formula; space group; system; theory; remark; result; observed
Zn₃BeSTe₃; R3m; -; PBEsol+U+SOC; -; me* 0.25 m_e; -
rock-salt CsF; Fm-3m; -; DFT (r2SCAN); -; hole conductivity effective mass (directional harmonic mean) 1.966 m_e; -
AlGa₂Ir₃; P4/mmm; under biaxial strain of +1.5% in the (001) plane; hybrid DFT (HSE06); doubtful: the average over energy may be far from the value at the Fermi level itself, and can even change the other way; D(E) averaged from about 0.2 eV below to about 0.2 eV above EF 0.258 states/eV per atom; -
HfAl₂SrO₆; R3; -; DFT (r2SCAN); -; calculated minimum direct band gap 5.306 eV; -
orthorhombic HgO; -; -; HISS; -; calculated Eg 2.7 eV; band gap 2.2 eV (at an unstated temperature)
CoPd3Si8; Cmmm; -; DFT (PBEsol); -; D(E) averaged from about 0.4 eV below to about 0.4 eV above EF 0.252 states/eV per atom; -
In2Ga2P3As; R3m; -; PET-OMAD-S (machine-learned potential); -; formation energy -0.3 eV/atom; -
Ba2BiTaO6; C2/m; -; DFT (PBEsol); -; lowest optical phonon frequency at Γ (imaginary shown as negative) 62.29 cm-1; -
ordered Cd₀.₅Zn₀.₅Se; Cm; -; hybrid DFT (HSE06); -; calculated Eg 1.8 eV; Cd0.5Zn0.5Se (alloy, F-43m): band gap 2.1 eV (experimental value quoted from Adachi's 2009 compilation)
GaAuZr₂; Cmmm; -; PET-OMat-S (machine-learned potential); -; V/N 19 Å³ per atom; -
ordered chalcopyrite SnZnP₂; -; under biaxial strain of +1% in the (001) plane; DFT (PBEsol); -; "ΔE vs. the undeformed cell 1.413 meV atom⁻¹; mean in-plane normal stress in the tension-positive convention 1.054 GPa"; -
AuV; P4/nmm; -; AM05; -; magnetic moment per atom 0.2 μB/atom; -
AuRbCsCl; R3m; -; r2SCAN+D4; -; V/N 41 Å³ per atom; -
ZnMgSr; P4/nmm; -; PET-OMAD-S (machine-learned potential); -; "shear modulus (VRH average) 13.44 GPa; Hill Young's modulus EH 34.69 GPa; elastic constant C11 39.82 GPa; elastic constant C12 21.10 GPa; elastic constant C13 22.87 GPa; elastic constant C33 35.67 GPa"; -
C15b Ni₅Zr; -; -; hybrid DFT (HSE06); -; V/N 12 Å³ per atom; -
LiAuNb; Cmme; at 9 GPa; DFT (r2SCAN); -; "maximum first-shell Nb–neighbour separation r_max 2.994 Å; volumetric strain -12.00 %"; -
SnHgAg₂STe₃; Cm; -; CAM-B3LYP+SOC; -; calculated minimum direct band gap 2.534 eV; -
BaMgAgBi; F-43m; -; WC; -; calculated Eg 0.0 eV; -
MnO; R3m; -; DFT (PBEsol); -; "highest zone-center phonon frequency of the computed cell 481.7 cm-1; largest local magnetic moment (spin contribution) 3.682 Bohr magnetons"; MnO (rock-salt, Fm-3m): ordered moment 4.7 μB (for Mn)
CrAu₂O₂; P3̄m1; with the lattice vectors of Ag₂CrO₂; DFT (r2SCAN); -; calculated Eg 0.0 eV; -
PbMgAsP; I2₁2₁2₁; -; PET-OMat-S (machine-learned potential); -; "shear modulus (VRH average) 18.02 GPa; Hill Young's modulus EH 47.34 GPa; VRH Poisson's ratio 0.313; longitudinal sound velocity vl (polycrystalline) 3.680 km/s; transverse acoustic velocity vT in polycrystalline form 1.919 km/s; Debye characteristic temperature from elastic data 209.0 K"; -
Mn₂YSi₂; I4/mmm; -; mBEEF; -; "D(E) averaged from about 0.2 eV below to about 0.2 eV above EF 0.544 states/eV per atom; spin polarization near the Fermi level -35.84 %; largest local magnetic moment (spin contribution) 2.456 Bohr magnetons"; ordered moment 2.4 μB (for Mn)
CaGeTeSe; P2/m; -; WC; -; hole conductivity effective mass (directional harmonic mean) 0.568 m_e; -
TiMnCoSn; F-43m; -; DFT (LDA); -; formation energy -0.3 eV/atom; -
ordered In₀.₄Al₀.₆As; I4̄m2; at 1 GPa; CAM-B3LYP; -; calculated minimum direct band gap 4.204 eV; -
SnMnLi₂Se₄; I4̄; under biaxial strain of -1.5% in the (001) plane; DFT (r2SCAN); -; "highest zone-center phonon frequency of the computed cell 351.4 cm-1; largest local magnetic moment (spin contribution) 4.408 Bohr magnetons; ΔE vs. the undeformed cell 1.179 meV atom⁻¹; mean in-plane normal stress in the tension-positive convention -0.504 GPa"; -
Bi₃Mg₂As; C2; -; DFT (LDA); -; V/N 29 Å³ per atom; -
ordered In₀.₄Ga₀.₄Al₀.₂As₀.₈P₀.₂; Cm; -; DFT (r2SCAN); -; "average bond length from P to its 4 closest atoms 2.449 Å; average bond length from As to its 4 closest atoms 2.530 Å"; -
MnP-type VS; -; under biaxial strain of -1% in the (001) plane; CHGNet 0.3.0 (machine-learned potential); -; "ΔE vs. the undeformed cell 1.928 meV atom⁻¹; mean in-plane normal stress in the tension-positive convention -2.379 GPa"; -
SnBi4S7; P-3m1; -; HISS+SOC; -; calculated minimum direct band gap 0.619 eV; -
Zr2GeAsTe2; P-4m2; -; HSE06+D3(BJ); without LO-TO splitting; ω_max(Γ) 267 cm-1; -
Rb2CaSnO4; P2/m; -; r2SCAN+D3(BJ); -; highest zone-center phonon frequency of the computed cell 528.7 cm-1; -